orthorhombic BeGa$_{2}$O$_{4}$ (Pnma) by Boltzmann equation in r²SCAN -> wave-like tunneling fraction of the lattice thermal conductivity at 300 K from the Boltzmann transport equation with r2SCAN 5.02 %, lattice thermal conductivity anisotropy ratio κ$_{max}$/κ$_{min}$ at 300 K (BTE, r2SCAN) 1.94, lattice contribution to the thermal conductivity along the least conducting axis at 300 K, calculated by solving the BTE with the r²SCAN functional 7.22 W m-1 K-1, average phonon linewidth-to-frequency ratio at 300 K from the Boltzmann transport equation with r2SCAN 1.57 %, r2SCAN BTE lattice thermal conductivity at 300 K, averaged over x, y and z 10.71 W m-1 K-1
alpha-Al2O3 (R-3c) by Boltzmann equation in r²SCAN -> wave-like tunneling fraction of the lattice thermal conductivity at 300 K from the Boltzmann transport equation with r2SCAN 1.71 %, lattice thermal conductivity anisotropy ratio κ$_{max}$/κ$_{min}$ at 300 K (BTE, r2SCAN) 1.10, lattice contribution to the thermal conductivity along the least conducting axis at 300 K, calculated by solving the BTE with the r²SCAN functional 34.70 W m-1 K-1, average phonon linewidth-to-frequency ratio at 300 K from the Boltzmann transport equation with r2SCAN 0.73 %, r2SCAN BTE lattice thermal conductivity at 300 K, averaged over x, y and z 35.88 W m-1 K-1, mean phonon thermal conductivity κ$_{ph}$ at 300 K and 20 nm grain size calculated with the r2SCAN functional 12.7 W m-1 K-1 [expt.: thermal conductivity 0.4 W/(cm K) (sapphire, 300 K)]
KMgSb (P4/nmm) by Boltzmann equation in r²SCAN+rVV10 -> wave-like tunneling fraction of the lattice thermal conductivity at 300 K from the Boltzmann transport equation with r2SCAN 2.00 %, lattice thermal conductivity anisotropy ratio κ$_{max}$/κ$_{min}$ at 300 K (BTE, r2SCAN) 2.85, lattice contribution to the thermal conductivity along the least conducting axis at 300 K, calculated by solving the BTE with the r²SCAN functional 1.88 W m-1 K-1, average phonon linewidth-to-frequency ratio at 300 K from the Boltzmann transport equation with r2SCAN 1.30 %, r2SCAN BTE lattice thermal conductivity at 300 K, averaged over x, y and z 4.20 W m-1 K-1
Cd2SeS (Pna21) by Boltzmann equation in r²SCAN -> wave-like tunneling fraction of the lattice thermal conductivity at 300 K from the Boltzmann transport equation with r2SCAN 1.78 %, lattice thermal conductivity anisotropy ratio κ$_{max}$/κ$_{min}$ at 300 K (BTE, r2SCAN) 1.11, lattice contribution to the thermal conductivity along the least conducting axis at 300 K, calculated by solving the BTE with the r²SCAN functional 6.69 W m-1 K-1, average phonon linewidth-to-frequency ratio at 300 K from the Boltzmann transport equation with r2SCAN 2.22 %, r2SCAN BTE lattice thermal conductivity at 300 K, averaged over x, y and z 7.09 W m-1 K-1, mean phonon thermal conductivity κ$_{ph}$ at 300 K and 50 nm grain size calculated with the r2SCAN functional 2 W m-1 K-1
Y4C7 (P21/c) by Boltzmann equation in r²SCAN -> wave-like tunneling fraction of the lattice thermal conductivity at 300 K from the Boltzmann transport equation with r2SCAN 6.48 %, average phonon linewidth-to-frequency ratio at 300 K from the Boltzmann transport equation with r2SCAN 1.45 %
tetragonal BePd$_{2}$S$_{3}$ (I$\bar{4}$m2) by Boltzmann equation in r²SCAN -> wave-like tunneling fraction of the lattice thermal conductivity at 300 K from the Boltzmann transport equation with r2SCAN 0.92 %, average phonon linewidth-to-frequency ratio at 300 K from the Boltzmann transport equation with r2SCAN 0.37 %, avg. lattice thermal conductivity (LTC) at 300 K with the r2SCAN meta-GGA 25.4 W m-1 K-1
tetragonal Ag$_{2}$MgSe$_{4}$Si (I$\bar{4}$2m) by Boltzmann equation in r²SCAN+rVV10 -> wave-like tunneling fraction of the lattice thermal conductivity at 300 K from the Boltzmann transport equation with r2SCAN 27.11 %, lattice thermal conductivity anisotropy ratio κ$_{max}$/κ$_{min}$ at 300 K (BTE, r2SCAN) 1.62, lattice contribution to the thermal conductivity along the least conducting axis at 300 K, calculated by solving the BTE with the r²SCAN functional 0.46 W m-1 K-1, average phonon linewidth-to-frequency ratio at 300 K from the Boltzmann transport equation with r2SCAN 7.98 %, r2SCAN BTE lattice thermal conductivity at 300 K, averaged over x, y and z 0.65 W m-1 K-1
monoclinic AgCsIn$_{2}$Te$_{4}$ (C2/c) by Boltzmann equation in r²SCAN+rVV10 -> wave-like tunneling fraction of the lattice thermal conductivity at 300 K from the Boltzmann transport equation with r2SCAN 43.68 %, lattice thermal conductivity anisotropy ratio κ$_{max}$/κ$_{min}$ at 300 K (BTE, r2SCAN) 1.74, lattice contribution to the thermal conductivity along the least conducting axis at 300 K, calculated by solving the BTE with the r²SCAN functional 0.24 W m-1 K-1, average phonon linewidth-to-frequency ratio at 300 K from the Boltzmann transport equation with r2SCAN 4.00 %, mean phonon thermal conductivity κ$_{ph}$ at 300 K calculated using r2SCAN with van der Waals corrections 0.35 W m-1 K-1
monoclinic SeSn$_{2}$Te (P2$_{1}$/c) by Boltzmann equation in r²SCAN+rVV10 -> wave-like tunneling fraction of the lattice thermal conductivity at 300 K from the Boltzmann transport equation with r2SCAN 10.83 %, lattice thermal conductivity anisotropy ratio κ$_{max}$/κ$_{min}$ at 300 K (BTE, r2SCAN) 2.27, lattice contribution to the thermal conductivity along the least conducting axis at 300 K, calculated by solving the BTE with the r²SCAN functional 0.67 W m-1 K-1, average phonon linewidth-to-frequency ratio at 300 K from the Boltzmann transport equation with r2SCAN 1.91 %, r2SCAN BTE lattice thermal conductivity at 300 K, averaged over x, y and z 1.06 W m-1 K-1
tetragonal Cs$_{2}$GePb (I$\bar{4}$2d) by Boltzmann equation in r²SCAN -> wave-like tunneling fraction of the lattice thermal conductivity at 300 K from the Boltzmann transport equation with r2SCAN 52.00 %, lattice thermal conductivity anisotropy ratio κ$_{max}$/κ$_{min}$ at 300 K (BTE, r2SCAN) 1.10, lattice contribution to the thermal conductivity along the least conducting axis at 300 K, calculated by solving the BTE with the r²SCAN functional 0.18 W m-1 K-1, average phonon linewidth-to-frequency ratio at 300 K from the Boltzmann transport equation with r2SCAN 6.80 %, avg. lattice thermal conductivity (LTC) at 300 K with the r2SCAN meta-GGA 0.19 W m-1 K-1
penroseite (nickel diselenide) by Boltzmann equation in r²SCAN -> wave-like tunneling fraction of the lattice thermal conductivity at 300 K from the Boltzmann transport equation with r2SCAN 2.41 %, average phonon linewidth-to-frequency ratio at 300 K from the Boltzmann transport equation with r2SCAN 0.65 %
tetragonal BeTe$_{2}$Zn (P$\bar{4}$m2) by Boltzmann equation in r²SCAN+rVV10 -> wave-like tunneling fraction of the lattice thermal conductivity at 300 K from the Boltzmann transport equation with r2SCAN 0.19 %, lattice thermal conductivity anisotropy ratio κ$_{max}$/κ$_{min}$ at 300 K (BTE, r2SCAN) 1.20, lowest directional κ$_{L}$ at 300 K (r2SCAN+vdW) 18.9 W m-1 K-1, average phonon linewidth-to-frequency ratio at 300 K from the Boltzmann transport equation with r2SCAN 0.50 %, r2SCAN BTE lattice thermal conductivity at 300 K, averaged over x, y and z 21.38 W m-1 K-1
Pd3SnO8 (Pmn21) by Boltzmann equation in r²SCAN -> wave-like tunneling fraction of the lattice thermal conductivity at 300 K from the Boltzmann transport equation with r2SCAN 1.20 %, lattice thermal conductivity anisotropy ratio κ$_{max}$/κ$_{min}$ at 300 K (BTE, r2SCAN) 2.59, lattice contribution to the thermal conductivity along the least conducting axis at 300 K, calculated by solving the BTE with the r²SCAN functional 21.74 W m-1 K-1, average phonon linewidth-to-frequency ratio at 300 K from the Boltzmann transport equation with r2SCAN 0.47 %, r2SCAN BTE lattice thermal conductivity at 300 K, averaged over x, y and z 35.83 W m-1 K-1
trigonal Ag$_{2}$AlInO$_{4}$ (P$\bar{3}$m1) by Boltzmann equation in r²SCAN -> wave-like tunneling fraction of the lattice thermal conductivity at 300 K from the Boltzmann transport equation with r2SCAN 1.43 %, lattice thermal conductivity anisotropy ratio κ$_{max}$/κ$_{min}$ at 300 K (BTE, r2SCAN) 1.26, lattice contribution to the thermal conductivity along the least conducting axis at 300 K, calculated by solving the BTE with the r²SCAN functional 14.32 W m-1 K-1, average phonon linewidth-to-frequency ratio at 300 K from the Boltzmann transport equation with r2SCAN 1.93 %, r2SCAN BTE lattice thermal conductivity at 300 K, averaged over x, y and z 15.57 W m-1 K-1
Na2Li2B2O5 (Cmcm) by Boltzmann equation in r²SCAN -> wave-like tunneling fraction of the lattice thermal conductivity at 300 K from the Boltzmann transport equation with r2SCAN 22.00 %, lattice thermal conductivity anisotropy ratio κ$_{max}$/κ$_{min}$ at 300 K (BTE, r2SCAN) 1.92, lattice contribution to the thermal conductivity along the least conducting axis at 300 K, calculated by solving the BTE with the r²SCAN functional 2.18 W m-1 K-1, average phonon linewidth-to-frequency ratio at 300 K from the Boltzmann transport equation with r2SCAN 5.20 %, avg. lattice thermal conductivity (LTC) at 300 K with the r2SCAN meta-GGA 2.85 W m-1 K-1
tetragonal BeGe$_{2}$N$_{4}$Zn (I$\bar{4}$) by Boltzmann equation in r²SCAN -> wave-like tunneling fraction of the lattice thermal conductivity at 300 K from the Boltzmann transport equation with r2SCAN 0.20 %, lattice thermal conductivity anisotropy ratio κ$_{max}$/κ$_{min}$ at 300 K (BTE, r2SCAN) 1.22, lattice contribution to the thermal conductivity along the least conducting axis at 300 K, calculated by solving the BTE with the r²SCAN functional 47.41 W m-1 K-1, average phonon linewidth-to-frequency ratio at 300 K from the Boltzmann transport equation with r2SCAN 0.34 %, avg. lattice thermal conductivity (LTC) at 300 K with the r2SCAN meta-GGA 50.85 W m-1 K-1
tetragonal HgMgP$_{4}$Sn$_{2}$ (I$\bar{4}$) by Boltzmann equation in r²SCAN+rVV10 -> wave-like tunneling fraction of the lattice thermal conductivity at 300 K from the Boltzmann transport equation with r2SCAN 1.34 %, lattice thermal conductivity anisotropy ratio κ$_{max}$/κ$_{min}$ at 300 K (BTE, r2SCAN) 1.25, lattice contribution to the thermal conductivity along the least conducting axis at 300 K, calculated by solving the BTE with the r²SCAN functional 3.84 W m-1 K-1, average phonon linewidth-to-frequency ratio at 300 K from the Boltzmann transport equation with r2SCAN 0.91 %, r2SCAN BTE lattice thermal conductivity at 300 K, averaged over x, y and z 4.48 W m-1 K-1
stibnite Sb2S3 (Pnma) by Boltzmann equation in r²SCAN+rVV10 -> wave-like tunneling fraction of the lattice thermal conductivity at 300 K from the Boltzmann transport equation with r2SCAN 20.00 %, lattice thermal conductivity anisotropy ratio κ$_{max}$/κ$_{min}$ at 300 K (BTE, r2SCAN) 4.68, lattice contribution to the thermal conductivity along the least conducting axis at 300 K, calculated by solving the BTE with the r²SCAN functional 0.56 W m-1 K-1, average phonon linewidth-to-frequency ratio at 300 K from the Boltzmann transport equation with r2SCAN 6.00 %, r2SCAN BTE lattice thermal conductivity at 300 K, averaged over x, y and z 1.35 W m-1 K-1 [expt.: thermal conductivity 1.3 W/(m K) (300 K)]
λ-lanthanum borate by Boltzmann equation in r²SCAN -> wave-like tunneling fraction of the lattice thermal conductivity at 300 K from the Boltzmann transport equation with r2SCAN 7.00 %, lattice thermal conductivity anisotropy ratio κ$_{max}$/κ$_{min}$ at 300 K (BTE, r2SCAN) 1.01, lattice contribution to the thermal conductivity along the least conducting axis at 300 K, calculated by solving the BTE with the r²SCAN functional 4.07 W m-1 K-1, average phonon linewidth-to-frequency ratio at 300 K from the Boltzmann transport equation with r2SCAN 2.20 %, avg. lattice thermal conductivity (LTC) at 300 K with the r2SCAN meta-GGA 4.09 W m-1 K-1
rhombohedral Cd$_{5}$STe$_{4}$ (R3m) by Boltzmann equation in r²SCAN+rVV10 -> wave-like tunneling fraction of the lattice thermal conductivity at 300 K from the Boltzmann transport equation with r2SCAN 3.54 %, lattice thermal conductivity anisotropy ratio κ$_{max}$/κ$_{min}$ at 300 K (BTE, r2SCAN) 1.11, lattice contribution to the thermal conductivity along the least conducting axis at 300 K, calculated by solving the BTE with the r²SCAN functional 2.91 W m-1 K-1, average phonon linewidth-to-frequency ratio at 300 K from the Boltzmann transport equation with r2SCAN 3.32 %, r2SCAN BTE lattice thermal conductivity at 300 K, averaged over x, y and z 3.13 W m-1 K-1
orthorhombic BiLa$_{3}$O$_{7}$ (Cmcm) by Boltzmann equation in r²SCAN -> wave-like tunneling fraction of the lattice thermal conductivity at 300 K from the Boltzmann transport equation with r2SCAN 14.74 %, lattice thermal conductivity anisotropy ratio κ$_{max}$/κ$_{min}$ at 300 K (BTE, r2SCAN) 1.81, lattice contribution to the thermal conductivity along the least conducting axis at 300 K, calculated by solving the BTE with the r²SCAN functional 2.38 W m-1 K-1, average phonon linewidth-to-frequency ratio at 300 K from the Boltzmann transport equation with r2SCAN 4.41 %, r2SCAN BTE lattice thermal conductivity at 300 K, averaged over x, y and z 3.23 W m-1 K-1
BCT-zinc oxide by Boltzmann equation in r²SCAN -> wave-like tunneling fraction of the lattice thermal conductivity at 300 K from the Boltzmann transport equation with r2SCAN 0.76 %, lattice thermal conductivity anisotropy ratio κ$_{max}$/κ$_{min}$ at 300 K (BTE, r2SCAN) 1.17, lattice contribution to the thermal conductivity along the least conducting axis at 300 K, calculated by solving the BTE with the r²SCAN functional 24.42 W m-1 K-1, average phonon linewidth-to-frequency ratio at 300 K from the Boltzmann transport equation with r2SCAN 1.55 %, r2SCAN BTE lattice thermal conductivity at 300 K, averaged over x, y and z 25.83 W m-1 K-1 [expt.: ZnO (P63mc): thermal conductivity 60 W/(m K) (ceramic, 298 K, 0.5% porosity)]
orthorhombic BaBr$_{3}$Na (Pnma) by Boltzmann equation in r²SCAN -> wave-like tunneling fraction of the lattice thermal conductivity at 300 K from the Boltzmann transport equation with r2SCAN 44.00 %, average phonon linewidth-to-frequency ratio at 300 K from the Boltzmann transport equation with r2SCAN 7.20 %
monoclinic gadolinium oxide by Boltzmann equation in r²SCAN -> wave-like tunneling fraction of the lattice thermal conductivity at 300 K from the Boltzmann transport equation with r2SCAN 16.80 %, mean fractional phonon linewidth ⟨Γ/ω⟩ at T = 300 K from r²SCAN 5.1 %
tetragonal InO (indium monoxide) (I4/mmm) by Boltzmann equation in r²SCAN -> wave-like tunneling fraction of the lattice thermal conductivity at 300 K from the Boltzmann transport equation with r2SCAN 1.23 %, lattice thermal conductivity anisotropy ratio κ$_{max}$/κ$_{min}$ at 300 K (BTE, r2SCAN) 1.24, lattice contribution to the thermal conductivity along the least conducting axis at 300 K, calculated by solving the BTE with the r²SCAN functional 20.37 W m-1 K-1, mean fractional phonon linewidth ⟨Γ/ω⟩ at T = 300 K from r²SCAN 1.9 %, r2SCAN BTE lattice thermal conductivity at 300 K, averaged over x, y and z 23.56 W m-1 K-1
wolframite indium tantalate by Boltzmann equation in r²SCAN -> wave-like tunneling fraction of the lattice thermal conductivity at 300 K from the Boltzmann transport equation with r2SCAN 2.60 %, lattice thermal conductivity anisotropy ratio κ$_{max}$/κ$_{min}$ at 300 K (BTE, r2SCAN) 1.68, κ$_{lat}$ along the lowest-conductivity axis (T = 300 K, r²SCAN) 9.50 W m-1 K-1, average phonon linewidth-to-frequency ratio at 300 K from the Boltzmann transport equation with r2SCAN 1.42 %, r2SCAN BTE lattice thermal conductivity at 300 K, averaged over x, y and z 12.76 W m-1 K-1
rhombohedral AlGa$_{3}$O$_{6}$ (R$\bar{3}$) by Boltzmann equation in r²SCAN -> wave-like tunneling fraction of the lattice thermal conductivity at 300 K from the Boltzmann transport equation with r2SCAN 6.00 %, lattice thermal conductivity anisotropy ratio κ$_{max}$/κ$_{min}$ at 300 K (BTE, r2SCAN) 1.28, lattice contribution to the thermal conductivity along the least conducting axis at 300 K, calculated by solving the BTE with the r²SCAN functional 11.47 W m-1 K-1, average phonon linewidth-to-frequency ratio at 300 K from the Boltzmann transport equation with r2SCAN 1.60 %, avg. lattice thermal conductivity (LTC) at 300 K with the r2SCAN meta-GGA 12.5 W m-1 K-1
orthorhombic Cd$_{2}$HgSb$_{4}$Zn (I2$_{1}$2$_{1}$2$_{1}$) by Boltzmann equation in r²SCAN -> wave-like tunneling fraction of the lattice thermal conductivity at 300 K from the Boltzmann transport equation with r2SCAN 5.71 %, lattice thermal conductivity anisotropy ratio κ$_{max}$/κ$_{min}$ at 300 K (BTE, r2SCAN) 1.29, lattice contribution to the thermal conductivity along the least conducting axis at 300 K, calculated by solving the BTE with the r²SCAN functional 1.15 W m-1 K-1, average phonon linewidth-to-frequency ratio at 300 K from the Boltzmann transport equation with r2SCAN 1.73 %, r2SCAN BTE lattice thermal conductivity at 300 K, averaged over x, y and z 1.32 W m-1 K-1
triclinic Al$_{10}$F$_{36}$MgNiTl$_{2}$ (P$\bar{1}$) by Boltzmann equation in r²SCAN -> wave-like tunneling fraction of the lattice thermal conductivity at 300 K from the Boltzmann transport equation with r2SCAN 39.97 %, mean fractional phonon linewidth ⟨Γ/ω⟩ at T = 300 K from r²SCAN 2.2 %
β-beryllium oxide by Boltzmann equation in r²SCAN -> wave-like tunneling fraction of the lattice thermal conductivity at 300 K from the Boltzmann transport equation with r2SCAN 0.16 %, lattice thermal conductivity anisotropy ratio κ$_{max}$/κ$_{min}$ at 300 K (BTE, r2SCAN) 1.84, lattice contribution to the thermal conductivity along the least conducting axis at 300 K, calculated by solving the BTE with the r²SCAN functional 160.80 W m-1 K-1, mean fractional phonon linewidth ⟨Γ/ω⟩ at T = 300 K from r²SCAN 0.3 %, avg. lattice thermal conductivity (LTC) at 300 K with the r2SCAN meta-GGA 206.08 W m-1 K-1 [expt.: BeO (P63mc): thermal conductivity 370 W/(m K) (300 K)]
columbite-type magnesium metavanadate by Boltzmann equation in r²SCAN -> wave-like tunneling fraction of the lattice thermal conductivity at 300 K from the Boltzmann transport equation with r2SCAN 16.85 %, lattice thermal conductivity anisotropy ratio κ$_{max}$/κ$_{min}$ at 300 K (BTE, r2SCAN) 1.90, lattice contribution to the thermal conductivity along the least conducting axis at 300 K, calculated by solving the BTE with the r²SCAN functional 3.71 W m-1 K-1, average phonon linewidth-to-frequency ratio at 300 K from the Boltzmann transport equation with r2SCAN 2.12 %, avg. lattice thermal conductivity (LTC) at 300 K with the r2SCAN meta-GGA 5.04 W m-1 K-1
CaHfO3 (R3c) by Boltzmann equation in r²SCAN -> wave-like tunneling fraction of the lattice thermal conductivity at 300 K from the Boltzmann transport equation with r2SCAN 4.43 %, lattice thermal conductivity anisotropy ratio κ$_{max}$/κ$_{min}$ at 300 K (BTE, r2SCAN) 1.02, lattice contribution to the thermal conductivity along the least conducting axis at 300 K, calculated by solving the BTE with the r²SCAN functional 8.26 W m-1 K-1, average phonon linewidth-to-frequency ratio at 300 K from the Boltzmann transport equation with r2SCAN 1.97 %, avg. lattice thermal conductivity (LTC) at 300 K with the r2SCAN meta-GGA 8.3 W m-1 K-1